DFT results

## monoclinic manganese(II) oxide (MnO) (#8), under an applied pressure of 6 GPa
DFT-HSE06 results
calculated band gap: 1.9 eV
lab value: MnO (Fm-3m) at ambient pressure: band gap = 3.6 eV

## cubic SrP₆ (#221)
DFT (LDA) results
calculated band gap: 0.0 eV

## cubic SrVO3 (Pm-3m), +2.25% shear strain between [110] and [001]
DFT-HSE06 results
remark: doubtful
calculated band gap: 0.2 eV

## C16H11BrO (P21/c)
DD-r²SCANH results
calculated band gap: 3.8 eV

## Y4AlIn3O12 (P-1)
DFT-HSE06 results
calculated band gap: 4.7 eV

## orthorhombic Al₈N₂P₄SbAs (#38), under uniaxial strain of -2.25% in the [001] direction
SCAN results
calculated band gap: 0.0 eV

## tetragonal NiAu₇ (#139)
DFT-HSE06 results
calculated band gap: 0.0 eV

## Ba2CoB2O6 (R-3m)
PBEsol+DMFT results
calculated band gap: 5.2 eV

## hafnon (hafnium silicate), under uniaxial strain of -1% in the [001] direction
GLLB-SC results
calculated band gap: 8.9 eV
lab value: unstrained HfSiO4 (amorphous): band gap = 6.0 eV

## rhombohedral YCuSTe (#166)
DFT-r2SCAN results
calculated band gap: 1.4 eV

## triclinic silver dimolybdate, +2% isotropic strain within the (100) plane
DFT-PBEsol results
calculated band gap: 1.3 eV
lab value: unstrained Ag2Mo2O7 (P-1): band gap = 2.63 eV (diffuse reflectance)

## orthorhombic silver selenide (Ag₂Se) (#63)
B1WC results
calculated band gap: 1.5 eV
lab value: Ag2Se (P212121): band gap = 0.2 eV (polycrystal)

## RuTi3Ni4Ge4 (P3m1)
DFT-PBEsol results
calculated band gap: 0.0 eV

## cubic TaIrCo₄ (#216), -1.5% isotropic strain within the (001) plane
DFT-HSE06 results
calculated band gap: 0.0 eV

## monoclinic Fe₂Pt₃Mn₂ (#12)
DFT-HSE06 results
remark: not the ground state
calculated band gap: 0.0 eV

## tetragonal Mg₂HfZrRh₂Ga₂ (#115), ordering with P4̄m2 symmetry, 100% of pairs unlike
DFT-r2SCAN results
calculated band gap: 0.0 eV

## monoclinic AgSn₂Bi (#11)
DFT-PBEsol results
calculated band gap: 0.0 eV

## trigonal Cd₃SSe₂ (#156)
DFT-r2SCAN results
calculated band gap: 1.0 eV

## Sc2PdCu (Fm-3m)
HISS results
calculated band gap: 0.0 eV

## rhombohedral In₂SnI₆ (#146)
SCAN+rVV10 results
calculated band gap: 1.8 eV

## orthorhombic Ta₂P (#62)
DFT-HSE06 results
calculated band gap: 0.0 eV

## V12As3P (Fm-3)
SG4 results
calculated band gap: 0.0 eV

## monoclinic SrCaSnPbTe₄ (#10), under uniaxial strain of +2% in the [010] direction
DFT-HSE06 results
calculated band gap: 1.7 eV

## rhombohedral RuCuO₃ (#148)
HISS results
remark: doubtful: a missing or small moment may come from starting with too little spin, or none
calculated band gap: 0.0 eV

## Ti2AuAl (I4/mmm), on the lattice of Hf2AuAl
WC results
calculated band gap: 0.0 eV

## hexagonal HfMo₆P₄ (#187)
PBEsol+DMFT results
calculated band gap: 0.0 eV

## monoclinic Ag₃Pd₅ (#12), ordering with C2/m symmetry, 46% of pairs unlike
DFT-r2SCAN results
calculated band gap: 0.0 eV

## tetragonal Ta₂TiWCo₈ (#115), under an applied pressure of 6 GPa
LAK results
remark: doubtful
calculated band gap: 0.0 eV

## triclinic SnSiGeO₆ (#1)
WC results
calculated band gap: 3.0 eV

## rhombohedral Li₆WO₆ (#148), in the unit cell of Li₆UO₆
DFT-PBEsol results
calculated band gap: 3.4 eV

## rhombohedral Ti₂FeCoSb₂ (#160)
BEEF-vdW results
calculated band gap: 0.0 eV

## monoclinic MgZnO₂ (#8)
DFT-HSE06 results
calculated band gap: 3.4 eV
lab value: MgZnO2 (alloy, P63mc): band gap = 4.5 eV (film)